WMoPt4 (P4/mmm), +0.8% uniaxial strain along [001] by r2SCAN (remark: without LO-TO splitting) → highest-frequency Γ mode without LO–TO splitting 230 cm^-1
terbium iron boride (TbFe2B2) (I4/mmm) by PBEsol (remark: without LO-TO splitting) → highest-frequency Γ mode without LO–TO splitting 616 cm^-1
AgSn2 (Fm-3m), +1.6% biaxial strain in the (111) plane by HSE06 (remark: without LO-TO splitting) → highest-frequency Γ mode without LO–TO splitting 123 cm^-1
rubidium cadmium phosphide (RbCdP) (P63/mmc) by PBEsol (remark: without LO-TO splitting) → highest-frequency Γ mode without LO–TO splitting 273 cm^-1
ordered InSe0.75S0.25 (R3m) by rVV10 (remark: without LO-TO splitting) → highest-frequency Γ mode without LO–TO splitting 246 cm^-1
hafnium platinum silicide (HfPt2Si2) (I4/mmm) by PET-OMat-S (machine-learned potential) (remark: without LO-TO splitting) → highest-frequency Γ mode without LO–TO splitting 551 cm^-1
dehydroxylated pyrophyllite (Al2Si4O11) (P-1), +1.5% uniaxial strain along [010], other dimensions held by rVV10 (remark: without LO-TO splitting) → highest-frequency Γ mode without LO–TO splitting 1066 cm^-1
C40 CrSi2 (P6222), -1% biaxial strain in the (0001) plane by PET-MAD-S 1.6 (machine-learned potential) (remark: without LO-TO splitting) → highest-frequency Γ mode without LO–TO splitting 473 cm^-1 [measured: unstrained CrSi2 (P6422): highest zone-centre phonon = 456 cm⁻¹ (single crystal, 295 K, circularly polarised Raman)]
In2Al5As7 (I-4m2) by PBEsol (remark: without LO-TO splitting) → highest-frequency Γ mode without LO–TO splitting 372 cm^-1
BiTeF (R-3m) by PET-MAD-S 1.6 (machine-learned potential) (remark: without LO-TO splitting) → highest-frequency Γ mode without LO–TO splitting 379 cm^-1
Mg4RhAg (P4/mmm) by N12 (remark: without LO-TO splitting) → highest-frequency Γ mode without LO–TO splitting 329 cm^-1
TiZn (P4/nmm), on the lattice of TiAg by HSE06 (remark: without LO-TO splitting) → highest-frequency Γ mode without LO–TO splitting 204 cm^-1
SiO2 (P21), at 8 GPa by PBEsol (remark: without LO-TO splitting) → highest-frequency Γ mode without LO–TO splitting 1263 cm^-1 [measured: SiO2 (P42/mnm) at ambient pressure: highest zone-centre phonon = 966.2 cm⁻¹ (Raman)]
cesium lithium aluminum fluoride (Cs2LiAlF6) (P-3m1), on the lattice of Cs2LiRhF6 by r2SCAN+D3(BJ) (remark: without LO-TO splitting) → highest-frequency Γ mode without LO–TO splitting 657 cm^-1
barium strontium mercury antimonide (BaSrHgSb2) (Cmc21) by PBEsol (remark: without LO-TO splitting) → highest-frequency Γ mode without LO–TO splitting 151 cm^-1
Ni2AuCu3 intermetallic (P4/mmm) by MACE-MPA-0 (machine-learned potential) (remark: without LO-TO splitting) → highest-frequency Γ mode without LO–TO splitting 230 cm^-1
HfZr2S2Se2Te2 (Cm), -1.2% biaxial strain in the (001) plane by rVV10 (remark: without LO-TO splitting) → highest-frequency Γ mode without LO–TO splitting 303 cm^-1
Ag2LuGaSe4 (I-4) by HSE06 (remark: without LO-TO splitting) → highest-frequency Γ mode without LO–TO splitting 237 cm^-1
Al4AsS3 (I4/mmm), +2.4% uniaxial strain along [001] by HSE06 (remark: without LO-TO splitting) → highest-frequency Γ mode without LO–TO splitting 302 cm^-1
TeO2 (C2) by PBEsol (remark: without LO-TO splitting) → highest-frequency Γ mode without LO–TO splitting 713 cm^-1 [measured: TeO2 (P41212): highest zone-centre phonon = 786 cm⁻¹ (at 85 K, by Raman scattering, on a single crystal)]
hexagonal diamond Si, +1.5% biaxial strain in the (0001) plane, other dimensions held by LDA (remark: without LO-TO splitting) → highest-frequency Γ mode without LO–TO splitting 497 cm^-1 [measured: unstrained Si (4-layer polytype, P63/mmc): highest zone-centre phonon = 516 cm⁻¹ (powder, Raman at room temperature)]
lanthanum silver arsenide (LaAgAs) (P-6m2) by SevenNet-0 (machine-learned potential) (remark: without LO-TO splitting) → highest-frequency Γ mode without LO–TO splitting 173 cm^-1
Ru2SiP (P4/mmm) by vdW-DF2 (remark: without LO-TO splitting) → highest-frequency Γ mode without LO–TO splitting 393 cm^-1
In2Ga2STe3 (P3m1), +1.5% biaxial strain in the (0001) plane by rVV10 (remark: without LO-TO splitting) → highest-frequency Γ mode without LO–TO splitting 258 cm^-1
Hg2Zn2Se3Te (Cm), +2.4% biaxial strain in the (001) plane, other dimensions held by r2SCAN (remark: without LO-TO splitting) → highest-frequency Γ mode without LO–TO splitting 192 cm^-1
Zn3Se2Te (I-4m2) by PBEsol (remark: without LO-TO splitting) → highest-frequency Γ mode without LO–TO splitting 218 cm^-1
ordered W0.25Mo0.75Se2 (P-6m2), +0.75% uniaxial strain along [11-20] by r2SCAN+D3(BJ) (remark: without LO-TO splitting) → highest-frequency Γ mode without LO–TO splitting 356 cm^-1
ZnTl2 intermetallic (I4/mcm), on the lattice of ZnIn2 by r2SCAN (remark: without LO-TO splitting) → highest-frequency Γ mode without LO–TO splitting 151 cm^-1
Mo3Mn intermetallic (Cmmm) by PET-OMat-S (machine-learned potential) (remark: without LO-TO splitting) → highest-frequency Γ mode without LO–TO splitting 272 cm^-1
thallium bismuth chloride (TlBiCl6) (P312) by HSE06+D3 (remark: without LO-TO splitting) → highest-frequency Γ mode without LO–TO splitting 255 cm^-1
blue gold (AuIn2), -1.6% uniaxial strain along [111] by r2SCAN (remark: without LO-TO splitting) → highest-frequency Γ mode without LO–TO splitting 123 cm^-1
copper thallium aluminum telluride (Cu2TlAlTe4) (I-42m) by PBEsol (remark: without LO-TO splitting) → highest-frequency Γ mode without LO–TO splitting 325 cm^-1